As1 Rh1 Ti1 (space group Pnma, No. 62), hafnium incorporated on the titanium sublattice (HfTi), 1-in-8 replacement
functional: PET-OMat-S (machine-learned potential)
substitution energy: -0.27 eV

N1 V3 Zn2(001) (space group P4132, No. 213), 4.9 Å thick layer
functional: r2SCAN
calculated bandgap: 0.00 eV

Sc6Se5 (space group C2/m)
functional: PBEsol
density of electronic states g(E) within roughly 0.4 eV on either side of the Fermi level: 0.584 states/eV per atom

L12 CrNi3
functional: r2SCAN
second-order elastic constant C44: 148.0 GPa
maximum local spin moment: 2.667 μ_B
Voigt-Reuss-Hill Poisson ratio ν_VRH: 0.290
vL (polycrystal): 6.125 km/s
polycrystalline shear wave velocity: 3.331 km/s
Debye temperature ΘD from the average sound velocity: 497.8 K

Li2 Ra1 Se4 Sn1(100) (space group I-42m, No. 121), 3.6 Å thick layer
functional: PET-MAD-S 1.6 (machine-learned potential)
surface energy σ: 0.39 J/m²

CrB-type SrGe (space group Cmcm)
functional: r2SCAN+SOC
V/N: 28.8 Å3/atom
experiment: volume = 28.46 Å³/atom (diffraction)

Cd1 Rb2 Sn1 (space group Cmcm, No. 63), neutral vacant tin site (VSn), 32-atom supercell
functional: PBEsol
remark: doubtful: the moment doesn't fit the electron count, so bands are partly filled on this k-mesh
total spin moment ms of the cell: 0.717 μ_B
maximum local spin moment: 0.030 μ_B

Hf5 Se8 (space group C2/m, No. 12)
functional: MACE-MPA-0 (machine-learned potential)
Debye temperature ΘD from the average sound velocity: 226.0 K

YZnFeO6 (space group P312)
functional: r2SCAN-L
remark: doubtful: it includes the strain energy of another functional's geometry
excess enthalpy over a mechanical mixture of P-31m YZn2O6 and P-31m YFe2O6: -63.06 meV atom⁻¹

Cu4 Pd1 Yb1 (space group F-43m, No. 216), platinum incorporated on the copper sublattice (PtCu), 1-in-16 replacement
functional: PET-OMat-S (machine-learned potential)
substitution energy: -1.08 eV

Cd1 S2 Se4 Zn5 (space group P3m1, No. 156), neutral cadmium-on-zinc antisite (CdZn) (site 4 of 5), 36-atom supercell
functional: HSE06
average nearest-neighbor outward relaxation at the defect site: 0.147 Å
maximum atomic displacement in the host lattice: 0.154 Å

Ga1 Ni2 Y2(010) (space group Immm, No. 71), 7.9 Å thick layer
functional: HSE06
calculated bandgap: 0.00 eV